Simulation summary

PBEsol predicts that ordered AlP$_{0.5}$As$_{0.5}$ (R3m, #160) (+3% biaxial strain in the (0001) plane) has a mean atomic volume of 23 Å³ per atom.
PBE+D3(BJ) predicts that ordered In$_{0.75}$Ga$_{0.25}$Se$_{0.5}$S$_{0.5}$ (P3m1, #156) (-1% biaxial strain in the (0001) plane) has an electron band mass of 0.12 m₀.
PET-OMat-S (machine-learned potential) gives Hf$_{3}$NbO$_{8}$ (Pm$\bar{3}$m, #221) (+3% biaxial strain in the (001) plane, other dimensions held) an energy difference ΔE with respect to the unstrained lattice of 34.83 meV/atom and a mean in-plane stress (negative in compression) of 16.65 GPa.
PBE gives cubic SrZrO$_{3}$ (Pm$\bar{3}$m, #221) a mean atomic volume of 15 Å³ per atom. When SrZrO3 (Pnma) is measured, the volume is 13.79 Å³/atom (diffraction).
r2SCAN+rVV10 gives SnMoS3Se (P3m1) (at 3 GPa) a mean atomic volume of 20 Å³ per atom.
PBE predicts that TaNbMoP$_{3}$ (R3, #146) has a mean atomic volume of 15 Å³ per atom.
PBEsol predicts that TaAs (I4$_{1}$md, #109) has a mean atomic volume of 17 Å³ per atom.
PBE gives Ta3Al5 (Pmmm) (+3.6% shear strain between [010] and [100]) a mean nearest-neighbour distance of 2.755 angstrom, a shortest Ta–neighbor distance in the first coordination shell of 2.738 angstrom and a maximum first-shell Ta–neighbour separation r$_{max}$ of 3.015 angstrom.
r²SCAN gives CdZn4SSe4 (Imm2) (+1.2% shear strain between [001] and [100]) a harmonic mean of the directional hole effective masses of 0.312 m₀, an energy difference ΔE with respect to the unstrained lattice of 0.369 meV/atom and a shear stress σ$_{s}$ of 0.440 GPa.
HSE06@PBE predicts that K2GeF6 (P-3m1) (+0.5% uniaxial strain along [0001]) has a calculated smallest direct gap of 8.474 eV.
PBE gives CuO (P4$_{2}$/mmc, #131) (at 4 GPa) a change in cell volume of -2.719 %.
r²SCAN predicts that pyrite-type PtSb2 (Pa-3) (+3% biaxial strain in the (001) plane, other dimensions held) has a D(E) averaged from about 0.4 eV below to about 0.4 eV above E$_{F}$ of 0.192 states/eV per atom, an energy difference ΔE with respect to the unstrained lattice of 35.06 meV/atom and a mean in-plane stress (negative in compression) of 7.464 GPa.
HSE06@PBE gives a 2D slab of ordered AlSe$_{0.5}$S$_{0.5}$ a calculated smallest direct gap of 3.491 eV.
PW91 gives In (I4/mmm) a D(E) averaged from about 0.4 eV below to about 0.4 eV above E$_{F}$ of 0.485 states/eV per atom.
HSE06 predicts that a 2D slab of ordered Sn$_{0.5}$Ge$_{0.5}$Bi$_{2}$Te$_{4}$ (-1% uniaxial strain along a shortest lattice vector) has an ionisation energy of 5.1 eV.
PBE predicts that SnPb (Fm$\bar{3}$m, #225) has a mean atomic volume of 32 Å³ per atom.
PBEsol predicts that Y4Sc3GaN8 (P2/m) has a calculated bandgap energy of 0.2 eV.
PBE gives ordered SrHf$_{0.5}$Ti$_{0.5}$O$_{3}$ (Pmm2, #25) a mean atomic volume of 13 Å³ per atom.
HSE06 predicts that PbGe2Se3 (P-3m1) (on the lattice of PbSn2Se3) has a calculated bandgap energy of 0.9 eV.
rVV10 predicts that hexagonal graphite (C) (+3.38% shear strain between [1-100] and [11-20]) has a mean nearest-neighbour distance of 1.411 angstrom, a shortest C–neighbor distance in the first coordination shell of 1.411 angstrom and a maximum first-shell C–neighbour separation r$_{max}$ of 1.442 angstrom.
PET-OMat-S (machine-learned potential) predicts that MgSn$_{2}$Cd$_{2}$S$_{5}$ (Imm2, #44) has a mean atomic volume of 22 Å³ per atom.
MACE-MPA-0 (machine-learned potential) predicts that cubic perovskite BaNbO$_{3}$ (-2% biaxial strain in the (001) plane) has an energy difference ΔE with respect to the unstrained lattice of 12.13 meV/atom and a mean in-plane stress (negative in compression) of -7.141 GPa.
PBEsol predicts that LaCuS$_{2}$ (P2$_{1}$/c, #14) (-2% uniaxial strain along [010]) has an electron band mass of 0.48 m₀.
PBEsol predicts that NaLaZr2O6 (Cm) has a length of lattice vector a of 5.831 angstrom, a b lattice parameter of 5.746 angstrom, a lattice parameter c of 8.273 angstrom, a crystal density of 5.276 g cm⁻³, a mean nearest-neighbour distance of 2.121 angstrom and an angle β between the conventional lattice vectors a and c of 90.04 deg.